Computed values

| Formula | Symmetry | Functional | V/N [Å³/atom] | expt. |
|---|---|---|---|---|
| ordered GaAs₀.₂₅P₀.₇₅ | P4̄3m, cubic | GFN1-xTB (tight binding) | 22.8 | - |
| BiSbSe₂Te | R3m, rhombohedral | MACE-MPA-0+D3(BJ) (machine-learned potential) | 29.1 | - |
| AlIn₅P₃As₃ | Pm, monoclinic | DFT (PBEsol) | 25.8 | - |
| MoO₃ | P4/nmm, tetragonal | SevenNet-0 (machine-learned potential) | 14.8 | MoO3 (Pnma): volume = 12.69 Å³/atom (diffraction) |
| B2 NiAl | - | MACE-MPA-0 (machine-learned potential) | 12.0 | volume = 11.96 Å³/atom (diffraction) |
| ordered Ga₀.₄Al₀.₆Sb | C2, monoclinic | PET-MAD-S 1.6 (machine-learned potential) | 29.3 | - |
| rock-salt HfN | Fm3̄m, cubic | DFT (PBEsol) | 11.4 | volume = 11.53 Å³/atom (diffraction) |
| YScAlInN₄ | Pmm2, orthorhombic | PET-MAD-S 1.6 (machine-learned potential) | 11.9 | - |
| Mo₃NiB₃ | Cmcm, orthorhombic | r2SCAN meta-GGA | 10.2 | - |
| TiAl3-type Pd₃In | - | DFT (PBEsol) | 15.6 | - |
| ordered Mg₀.₂₅Zn₀.₇₅Te | P4̄3m, cubic | PET-OMat-S (machine-learned potential) | 30.8 | - |
| CsCl-type CaHg | - | DFT (PBEsol) | 25.8 | - |
| ordered Ge₁.₅Sn₁.₅N₄ | Pm, monoclinic | MACE-MPA-0 (machine-learned potential) | 14.8 | - |
| zinc-blende InAs | F4̄3m, cubic | BLYP | 31.8 | volume = 27.79 Å³/atom (diffraction) |
| CsYCdTe₃ | Cmcm, orthorhombic | PET-OMat-S+D3(BJ) (machine-learned potential) | 36.4 | - |
| InC | P6₃/mmc, hexagonal | WC | 16.0 | - |
| Heusler ZrCu2Al | Fm-3m | EAM (force field) | 15.2 | - |
| PbSn₃O₈ | Cmmm, orthorhombic | DFT (PBEsol) | 12.6 | - |
| ordered AlP₀.₂₅As₀.₇₅ | Amm2, orthorhombic | PET-OMAD-S (machine-learned potential) | 22.3 | - |
| Y2NiPtSb2 | P-4m2 | PBE+U | 22.6 | - |
| Na₃AgO | Pm3̄m, cubic | DFT (PBEsol) | 19.4 | - |
| fcc NiH | - | revPBE | 6.6 | - |
| CdAsP | I212121 | PET-OMat-S+D3(BJ) (machine-learned potential) | 23.2 | - |
| Ga₂AlPAs₂ | Cm, monoclinic | r2SCAN meta-GGA | 21.9 | - |